{"formula": "Co3Fe", "sg": "Pmm2", "case": "under biaxial strain of -0.5% in the (001) plane", "xc": "rev-vdW-DF2", "calculated E_g [eV]": 0.0}
{"formula": "Ti", "sg": "Im-3m", "xc": "GGA-PBE", "density [g/cm³]": 4.608, "average nearest-neighbour interatomic distance [Å]": 2.819, "a-axis lattice constant [Å]": 3.255, "average Ti-site bond length (8 nearest neighbors) [Å]": 2.819, "measured": "density 4.32 g/cm³ (β, high-temperature phase, measurement temperature unclear), a = 3.306 Å (β, bcc, high-temperature phase, above 880 °C)"}
{"formula": "Zn5MgO6", "sg": "Cm", "case": "(001) in-plane biaxial strain of +2.4%, no out-of-plane cell relaxation", "xc": "rigid-ion Morse (force field)", "total energy per atom referenced to zero strain [meV atom⁻¹]": 13.35, "half-trace of the in-plane stress tensor (compression negative) [GPa]": 7.169}
{"formula": "La2ScIn9", "sg": "P-3m1", "xc": "SevenNet-l3i5 (machine-learned potential)", "formation energy from the elements [eV atom⁻¹]": -0.4}
{"formula": "InAlTe3", "sg": "P63/mmc", "xc": "PET-OMat-S (machine-learned potential)", "elastic modulus C44 [GPa]": 13.48}
{"formula": "TiSiC2", "sg": "P3m1", "case": "ordered, space group P3m1, 25% unlike pairs", "xc": "rev-vdW-DF2", "calculated E_g [eV]": 1.2}
{"formula": "NiMn3N", "sg": "P-4m2", "xc": "GGA-PBEsol", "formation energy from the elements [eV atom⁻¹]": -0.3}
{"formula": "NiPd2Co", "sg": "P2/m", "xc": "PET-OMat-S (machine-learned potential)", "G_H [GPa]": 74.05, "E_VRH [GPa]": 193.2, "isotropic Poisson ratio (VRH)": 0.305, "polycrystalline longitudinal elastic wave velocity v_l [km/s]": 5.059, "transverse acoustic velocity v_T in polycrystalline form [km/s]": 2.680, "Debye temperature derived from elastic moduli [K]": 376.3}
{"formula": "Mo2S2SeTe", "sg": "P3m1", "case": "uniaxial [11-20] strain of +2%, laterally clamped", "xc": "HSE", "calculated minimum direct band gap [eV]": 0.784}
{"formula": "GaNbSe4", "sg": "P2/m", "xc": "PBE+D2", "electronic density of states near the Fermi level (within about 0.2 eV) [states/eV per atom]": 0.345}
{"formula": "Al2YLuO6", "sg": "R32", "case": "at 3 GPa", "xc": "GGA-PBE", "hole conductivity effective mass (directional harmonic mean) [m_0]": 0.916}
{"formula": "Ni3O2F4", "sg": "Pmn21", "xc": "r²SCAN", "remark": "not the ground state", "largest local spin magnetic moment μ_spin [Bohr magnetons]": 1.904}
{"formula": "ordered Zr0.5Hf0.5H2", "sg": "C2/m", "xc": "GGA-PBE", "electronic density of states at the Fermi level N(E_F) [states/eV per atom]": 0.185}
{"formula": "AlGaInP3", "sg": "Imm2", "case": "(001) in-plane biaxial strain of +3%, no out-of-plane cell relaxation", "xc": "GGA-PBEsol", "average nearest-neighbour interatomic distance [Å]": 2.447, "shortest bond length from Ga to its first coordination sphere [Å]": 2.424, "largest Ga–ligand distance in the first coordination shell [Å]": 2.435}
{"formula": "Zn2MnTe3", "sg": "Cm", "case": "-0.8% strain applied along the [100] axis", "xc": "GGA-PBE", "average volume per atom [Å³ per atom]": 30}
{"formula": "SnGeS2", "sg": "Cmc21", "xc": "DFT-LDA", "formation energy from the elements [eV atom⁻¹]": -0.4}
{"formula": "ordered Mg0.75Zn0.25S", "sg": "Cmmm", "xc": "HSE06@PBE", "calculated minimum direct band gap [eV]": 2.526}
{"formula": "CoMnSr2O6", "sg": "P4/mmm", "xc": "GGA-PBEsol", "average volume per atom [Å³ per atom]": 11}
{"formula": "NaP2BiSe6", "sg": "P2_1", "xc": "PET-OMat-S (machine-learned potential)", "lowest Γ-point phonon frequency excluding acoustic modes (imaginary reported as negative) [cm-1]": 26.30}
{"formula": "Ni3CoHf2Si4", "sg": "C222", "case": "under biaxial strain of +1.5% in the (001) plane", "xc": "GGA-PBE", "a-axis lattice constant [Å]": 5.373, "unit-cell parameter b [Å]": 9.840, "cell length c [Å]": 5.232, "density [g/cm³]": 8.455, "average nearest-neighbour interatomic distance [Å]": 2.389, "shortest bond length from Ni to its first coordination sphere [Å]": 2.275}
{"formula": "hexagonal FeSe", "sg": "P6_3/mmc", "case": "(0001) in-plane biaxial strain of +1.5%, no out-of-plane cell relaxation", "xc": "revTPSS", "magnetic moment per atom [μ_B/atom]": 1.3}
{"formula": "Sn3CuIn2", "sg": "P6_3/mmc", "xc": "MACE-MPA-0 (machine-learned potential)", "compression modulus [GPa]": 43}
{"formula": "Ru2NbTi", "sg": "Fm-3m", "case": "at 10 GPa", "xc": "GGA-PBE", "remark": "doubtful", "electronic density of states near the Fermi level (within about 0.2 eV) [states/eV per atom]": 0.833}
{"formula": "NbNO", "sg": "I41md", "case": "at 16 GPa", "xc": "GW (G0W0@PBEsol)", "calculated E_g [eV]": 1.7, "measured": "NbNO (P21/c): band gap 2.1 eV (film)"}
{"formula": "SnZrHfS6", "sg": "P3m1", "case": "under biaxial strain of +1% in the (0001) plane", "xc": "PBE+D3(BJ)", "electron band mass [m_0]": 0.57}
{"formula": "defect chalcopyrite Ga2CdTe4", "case": "-0.75% strain applied along the [001] axis", "xc": "GGA-PBE", "mean strain normal to the load axis [%]": 0.311}
{"formula": "In3AlSb4", "sg": "P3m1", "xc": "GGA-PBE", "compression modulus [GPa]": 40}
{"formula": "Sn8CuAu", "sg": "C222", "xc": "DFT-LDA", "remark": "doubtful", "electronic density of states near the Fermi level (within about 0.2 eV) [states/eV per atom]": 0.460}
{"formula": "In3GaO6", "sg": "R3", "case": "-3% biaxial strain in the (0001) plane, other dimensions held", "xc": "GGA-PBE", "half-trace of the in-plane stress tensor (compression negative) [GPa]": -14.39}
{"formula": "Mg3Ca3N4", "sg": "P2/m", "xc": "PET-OMat-S (machine-learned potential)", "lowest Γ-point phonon frequency excluding acoustic modes (imaginary reported as negative) [cm-1]": 43.57}
{"formula": "SmLa", "sg": "R-3m", "xc": "PET-OMat-S (machine-learned potential)", "formation energy from the elements [eV atom⁻¹]": 0.0}
{"formula": "Co", "sg": "Fm-3m", "xc": "r²SCAN", "magnetic moment per atom [μ_B/atom]": 1.8, "measured": "saturation moment per atom 1.7 μB (fcc, approximate value)"}